Computed values

[MACE-MPA-0 (machine-learned potential)] orthorhombic Ag3ClI2 (Imm2): minimum optical phonon frequency ω_min at the Γ point (imaginary modes negative) = 26.53 cm^-1
[DFT-PBEsol] tetragonal Pt18Fe4CrV (I4/mmm), under biaxial strain of -1.6% in the (001) plane (remark: not the ground state): mean atomic volume = 14.2 Å^3/atom
[SevenNet-0 (machine-learned potential)] rhombohedral CuScOTe (R-3m) (remark: without LO-TO splitting): highest phonon wavenumber at q = 0 (without LO–TO splitting) = 498 cm^-1
[DFT-HSE06] orthorhombic Hg2MgSeTe2 (Immm), lattice parameters set to MgCd2SeTe2 values: computed band gap = 0.00 eV
[DFT-PBEsol] hcp tin (P63/mmc): mean atomic volume = 26.1 Å^3/atom [experimental value: Sn (I41/amd): volume 27.06 Å³/atom (298 K, diffraction)]
[DFT-r2SCAN] monoclinic Nb3TaN4 (P21/m), pressure: 6 GPa (remark: doubtful: the cell's symmetry or starting geometry may have kept it from a lower structure): a-axis length = 6.257 Å, unit cell dimension b = 4.337 Å, lattice parameter c = 6.996 Å, density = 10.12 g/cm3, average nearest-neighbor distance = 2.135 Å, shortest N nearest-neighbour distance = 2.066 Å
[HSEsol] NbMoC2 (P-6): computed band gap = 0.00 eV
[r²SCAN+D3(BJ)] monoclinic C4H7BrINS2 (Cc), uniaxial [100] strain of -4.5%, laterally clamped (remark: doubtful): effective mass of electrons = 6.22 mₑ